Calculated properties

Ba10CaLa (I4/mmm, No. 139) was studied in HSE06 hybrid DFT, where its V/N equals 62 Å^3/atom.

La3YO4Br2I2 (I4mm) was studied in DFT-LDA, where its V/N equals 22 Å^3/atom.

ordered Mg0.75Zn0.25Se0.25Te0.75 (Cm, No. 8) (under biaxial strain of -1.5% in the (100) plane) was studied in HSE06 hybrid DFT, where its theoretical minimum vertical band gap equals 2.518 eV, its E(ε) − E(0) equals 3.421 meV per atom and its ⟨σ∥⟩ (tension positive) equals -1.210 GPa.

Within r2SCAN meta-GGA, B2AsN (P-4m2, No. 115) is found to have a theoretical minimum vertical band gap of 0.168 eV.

NaTaOCl4 (C2, No. 5) (-2.4% biaxial strain parallel to (100), zero out-of-plane strain) was studied in r2SCAN+D3(BJ), where its theoretical VBM–CBM gap equals 3.2 eV.

Sr2BeP2 (Cmc21) was studied in HSE12s (remark: doubtful), where its theoretical VBM–CBM gap equals 0.2 eV.

Within HSE06 hybrid DFT, InAlBP3 (Cm) (on the lattice of InAlBAs3) is found to have a theoretical VBM–CBM gap of 1.4 eV.

InGaAlP3 (Cc) was studied in DFT-LDA, where its mh* (harmonic average over directions) equals 0.236 m₀.

Mn5Al (P4/mmm, No. 123) was studied in GGA-PBEsol, where its electronic density of states near the Fermi level (within about 0.2 eV) equals 1.298 states/eV per atom, its spin polarisation near the Fermi level equals 45.44 %, its shear modulus (VRH average) equals 99.85 GPa, its Hill Young's modulus EH equals 260.2 GPa, its single-crystal elastic constant C11 equals 290.4 GPa and its single-crystal elastic constant C12 equals 178.2 GPa.

Within HSEsol, Sc9Hf2Zr (Immm) (-1.5% uniaxial strain along [010]) is found to have an electronic density of states near the Fermi level (within about 0.4 eV) of 1.194 states/eV per atom, an E(ε) − E(0) of 0.677 meV per atom and a stress along the uniaxial loading direction (positive for tension) of -0.670 GPa.

Within GGA-PBEsol, YNi4Ge (Cmmm, No. 65) (remark: without LO-TO splitting) is found to have a highest-frequency Γ mode without LO–TO splitting of 322 cm-1.

CsIrSe2 (R3m, No. 160) was studied in GGA-PBEsol (remark: doubtful), where its relative permittivity εr (electronic contribution, averaged over directions) equals 10.83 and its long-wavelength index of refraction (isotropic average) equals 3.291.

Within rVV10, Mo2Ge (I4/mmm) is found to have a heat of formation of 0.1 eV atom⁻¹.

InGaSTe2 (Cc) (-0.5% biaxial strain in the (001) plane) was studied in GGA-PBEsol (remark: without LO-TO splitting), where its highest-frequency Γ mode without LO–TO splitting equals 359 cm-1.

ordered Mg0.5Cd0.25Zn0.25Te (P-4m2, No. 115) (under biaxial strain of +2% in the (110) plane) was studied in r2SCAN meta-GGA, where its theoretical minimum vertical band gap equals 1.897 eV.

Hf3ZrS2 (P-3m1) was studied in PET-OMat-S (machine-learned potential), where its V/N equals 20 Å^3/atom.

Within TM, MgAg2SiSe4 (I-42m) (-3% uniaxial strain along [001]) is found to have a V/N of 25 Å^3/atom.

Within GGA-PBEsol, Hf3ZnN (Pm-3m, No. 221) is found to have a V/N of 16 Å^3/atom.

ordered NI0.75Br0.25Cl (P-1, No. 2) was studied in r2SCAN+D3(BJ), where its I–neighbour distance averaged over the 2 closest atoms equals 2.565 Å.

Within DD-RSH-CAM, Li4OBr2 (I4/mmm, No. 139) (+1.5% uniaxial strain parallel to [110]) is found to have a theoretical minimum vertical band gap of 7.807 eV.

RbNiSbF6 (P3, No. 143) was studied in HSE06 hybrid DFT (remark: without LO-TO splitting), where its highest-frequency Γ mode without LO–TO splitting equals 476 cm-1.

Within r2SCAN meta-GGA, ScB4N5 (I-4m2, No. 119) is found to have a V/N of 7 Å^3/atom.

Within PET-OMat-S (machine-learned potential), WCo3Al2 (P4/mmm, No. 123) (under biaxial strain of -0.75% in the (001) plane) is found to have an E(ε) − E(0) of 1.442 meV per atom and a ⟨σ∥⟩ (tension positive) of -2.600 GPa.

ScLiGa2 (R-3m) was studied in r2SCAN meta-GGA, where its ρ equals 4.531 g/cm^3, its average nearest-neighbor distance equals 2.619 Å, its a equals 4.207 Å, its c-axis length equals 13.72 Å and its avg. NN distance at the Li site (6 neighbors) equals 2.517 Å.

Within GGA-PBEsol, germanium disulfide (I4/mcm, No. 140) is found to have a V/N of 19 Å^3/atom. In experiments on GeS2 (I-42d), the volume is 22.88 Å³/atom (diffraction).

Within vdW-DF3-opt1, Sr2AuSb (P4/mmm, No. 123) is found to have a V/N of 29 Å^3/atom.

Within GGA-PBEsol, MgLaZn2Ge2 (P-3m1, No. 164) is found to have a heat of formation of -0.5 eV atom⁻¹.

Within r2SCAN+SOC, HfPd (P4/nmm, No. 129) is found to have an electronic density of states near the Fermi level (within about 0.2 eV) of 0.758 states/eV per atom.

Sc2PbSnO6 (R3) was studied in HSE06 hybrid DFT (remark: without LO-TO splitting), where its highest-frequency Γ mode without LO–TO splitting equals 671 cm-1.

Within GGA-PBEsol, Y3InN (Pm-3m, No. 221) is found to have a bulk modulus B of 94 GPa.

Within r2SCAN meta-GGA, ScAgCuSn (F-43m, No. 216) is found to have an electronic density of states near the Fermi level (within about 0.2 eV) of 0.304 states/eV per atom and an average Fermi velocity of 7.923 10⁵ m/s.

chromium diarsenide (C2/m, No. 12) (+4.5% uniaxial strain parallel to [001]) was studied in PET-OMat-S (machine-learned potential), where its E(ε) − E(0) equals 18.85 meV per atom and its stress along the uniaxial loading direction (positive for tension) equals 8.391 GPa.